DFT results

Ge2 V1 [P6₂22]
functional: PBEsol
density of states within about 0.2 eV of the Fermi energy: 0.638 states/eV per atom

Mg4ZnSeTe4 [Cm], +2.25% biaxial strain in the (001) plane
functional: LDA
hole eff. mass (directional harmonic avg.): 0.381 m0

Li2 Si1 Te3 [Imm2], in the Li₂GeTe₃ lattice
functional: vdW-DF-C09
calculated minimum direct band gap: 0.190 eV

Ag1 V7 [I4/mmm]
functional: PET-OMAD-S (machine-learned potential)
formation energy from the elements: 0.13 eV/atom

Co2 Fe5 Ni5 [C2/m]
functional: PBEsol+DMFT
calculated bandgap: 0.00 eV

CaInI3 [R3m]
functional: DD-r²SCANH
calculated minimum direct band gap: 5.193 eV

pyrite-type SiO₂
functional: r2SCAN
calculated minimum direct band gap: 5.374 eV
expt.: SiO2 (P42/mnm): optical gap = 8.75 eV (single crystal, 290 K, optical absorption threshold)

Ba1 S3 Sr2 [C2/c]
functional: PBEsol+SOC
formation energy from the elements: -2.18 eV/atom

Ag3 N1 O3 Se1 [R3c], uniaxial strain ε = +0.5% along [11̄00]
functional: M06-SX
calculated minimum direct band gap: 2.355 eV

Al4 As3 In2 P3 [P3m1], (0001) biaxial strain, ε = +0.75%
functional: HSE06
calculated minimum direct band gap: 1.851 eV
hole eff. mass (directional harmonic avg.): 0.295 m0
E(ε) − E(0): 1.259 meV/atom
avg. in-plane stress (+ = tension): 1.157 GPa

MoCr2Ge [Ama2], at 6 GPa
functional: r2SCAN
longest Cr bond length in the first coordination shell: 2.896 Å
volume change: -2.251 %

Pd1 Y8 [P6̄2m], (0001) biaxial strain, ε = -0.8%
functional: PBEsol
calculated bandgap: 0.00 eV